DFT results

Crystal, Symmetry, observed, Method, ΔEf [eV atom⁻¹]
paramelaconite (Cu4O3), -, -, r2SCAN meta-GGA, -0.7
orthorhombic CeRhAs, "Pnma, No. 62", -, r2SCAN meta-GGA, -1.3
monoclinic Pb5S2I6, "C2/m, No. 12", -, HSEsol, -0.7
Ba3Tb2P4S16, Pbcn, -, vdW-DF3-opt2, -1.3
La2MgTiO6, P21/c, -, HSE06 hybrid DFT, -3.4
tetragonal Bi2O2Se, "I4/mmm, No. 139", "formation enthalpy -438 kJ/mol (give or take 0.035, at 298 K, from decomposition pressures)", rev-vdW-DF2, -1.1
monoclinic ErCl3, "C2/m, No. 12", "formation enthalpy -231.8 kcal/mol, or -2.513 eV/atom (298 K, solution calorimetry)", DFT (PBEsol), -2.3
tetragonal BaMn2Sb2, "I4/mmm, No. 139", -, optB88-vdW, -0.4
σ-Ta2Al, P42/mnm, "formation enthalpy -34.2 kJ/mol (298 K, Knudsen effusion mass spectrometry)", HSE06 hybrid DFT, -0.3
Heusler Ru2MnGa, "Fm-3m, No. 225", -, optB88-vdW, -0.2
tephroite (Mn2SiO4), -, "formation enthalpy -1730.5 kJ/mol, or -2.5622 eV/atom (298 K)", DFT (PBE), -1.9
orthorhombic Ba2SmInTe5, "Cmc21, No. 36", -, PBE+D3, -1.3